Simulation summary

r2SCAN gives ThPt2Si2 [I4/mmm] (under biaxial strain of -3.6% in the (100) plane, other dimensions fixed) a lowest optical-branch frequency at the BZ center (negative for an imaginary mode) of 56.23 cm⁻¹. GFN1-xTB (tight binding) gives AlGaPAs [Pmc21] (shear strain of +1.2% between the [001] and [010] directions) an elastic strain energy of 0.271 meV per atom and a shear stress σs of 0.326 GPa. PBE predicts that B2 ScRu (+3% (111) biaxial strain) has an average volume per atom of 17.0 Å³ per atom. When unstrained ScRu (Pm-3m) is measured, the volume is 16.43 Å³/atom (diffraction). PBEsol gives Sn2CGe [Pm] a density ρ of 6.949 g cm⁻³, a nearest-neighbor distance averaged over all atoms of 2.213 Å, an a of 6.337 Å, a b lattice parameter of 2.786 Å, a c-axis lattice parameter of 8.838 Å and a lattice parameter β (conventional cell) of 99.49 degrees. MACE-MPA-0 (machine-learned potential) predicts that DyY [P-6m2] has an E_f of 0.00 eV/atom. rSCAN predicts that FePO4-II (ferromagnetically ordered) (remark: doubtful: it includes the strain energy of another functional's geometry) has an E_f of -2.14 eV/atom. As measured, FePO4 (phase not stated) has a formation enthalpy of -299.6 kcal/mol (298 K). r2SCAN gives Nb5MoN6 [Amm2] an electronic DOS in a window of about ±0.4 eV centered on the Fermi energy of 0.185 states/eV per atom. PBE predicts that TiNbO4 [Cmmm] has an E_f of -2.81 eV/atom.